[r2SCAN+rVV10] ThGeTe in I4/mmm, no. 139: theoretical density = 8.84 g/cm³, formation energy ΔE_cp relative to the most competing phases = 9 meV atom⁻¹, atomization energy per atom = 5.46 eV atom⁻¹, DOS at the Fermi level = 0.20 per eV per atom [experiment: ThGeTe (tetragonal): density 8.97 g/cm³ (powder, X-ray density)]
[r2SCAN+U] Li2Ni3AlO6 in C2, no. 5: thermal-conductivity-weighted median phonon mean free path Λ_50 at 300 K (Boltzmann transport, r2SCAN with Hubbard U) = 48.2 nm, four-phonon contribution to the total scattering rate of heat-carrying phonons at 300 K (BTE, r2SCAN+U) = 8.0 %
[r2SCAN] Y4GeSe3 in I4/mmm: average volume per atom = 24.4 Å³ per atom
[r2SCAN] Sc2InN(10-10) surface in P63/mmc, no. 194: specific surface energy = 1.21 J/m^2
[PBEsol] Cu2Ni3Se8 in C2/m, no. 12: average volume per atom = 17.8 Å³ per atom
[Boltzmann equation in r2SCAN+U, with Li's mass set to 9.4] LiCr(CO3)2 in R-3, no. 148, temperature: 300, grain: 20, mass of: Li, mass: 9.4 (remark: without scattering by spins): κ_l,avg (300 K, BTE, r2SCAN+U, mass of one element modified) = 9.12 W/(m·K), κ_L along the highest-κ_L direction with one element's mass modified (BTE, r²SCAN+U, 300 K) = 11.70 W/(m·K), lattice thermal conductivity along the least conductive direction at 300 K (BTE, r2SCAN+U, atomic mass of one element modified) = 3.95 W/(m·K), κ_L,max/κ_L,min at 300 K with the mass of one element modified (r²SCAN+U, BTE) = 2.96, mean lattice thermal conductivity κ_l at 300 K with all elements monoisotopic and one assigned a different mass (Boltzmann transport, r2SCAN with a Hubbard U) = 9.19 W/(m·K), a-axis lattice thermal conductivity at 300 K (BTE, r2SCAN+U, atomic mass of one element modified) = 11.70 W/(m·K)
[HSE06] corundum-type Mg4Nb2O9: formation enthalpy = -2.84 eV atom⁻¹ [experiment: formation enthalpy -4424 kJ/mol (powder, DSC heat of reaction of MgO with Nb2O5)]
[HSE06] MgZn3S4 in P-43m, no. 215: computed energy band gap = 3.63 eV [experiment: Zn0.75Mg0.25S (alloy, P63mc): band gap 3.95 eV (film, 300 K, optical transmission)]
[r2SCAN+rVV10] Ag2CuSbTe4 in I-42m, (101) surface: specific surface energy = 0.33 J/m^2
[HSE06] Cd2ZnSe2S in Cm, no. 8: computed energy band gap = 1.87 eV
[r2SCAN] Bi2O2(SO4) in C2/c, no. 15: shear elastic modulus = 40 GPa, Young's modulus = 106 GPa
[r2SCAN] Cu2MgSiSe4 in Pmn21, temperature: 600, carriers: holes, doping: 19: AMSET p-type PF_best/PF_worst at 600 K and the optimal doping for the best axis = 5.2, peak p-type ZT at 600 K with an assumed lattice thermal conductivity = 0.34, deformation potential E_def of the valence band = 0.9 eV, ε_inf specified in the AMSET settings = 7.0, ε_static as supplied to AMSET = 9.0, effective polar optical phonon energy = 35 meV
[r2SCAN] double perovskite barium gadolinium niobate in I4/m, no. 87: average volume per atom = 15.4 Å³ per atom [experiment: volume 15.33 Å³/atom (diffraction)]
[a device simulation on DFT inputs] defect chalcopyrite HgIn2Te4 in I-4, wavelength: 670, thickness: 2500, diameter: 30, bias: 5, gap: HSE06, bands: semilocal, electron mobility: 350, hole mobility: 50, permittivity: 12.3, shift: 0.4 (remark: with an input set by hand): μ_e in the photodiode = 350.0 cm² V⁻¹ s⁻¹, μ_h (photodiode) = 50.0 cm² V⁻¹ s⁻¹
[r2SCAN+rVV10] Pb3SnTe4(310) surface in P4/mmm, no. 123: specific surface energy = 0.39 J/m^2
[r2SCAN] Sn2GeSi in I-42d, (100) surface: ionisation energy = 4.89 eV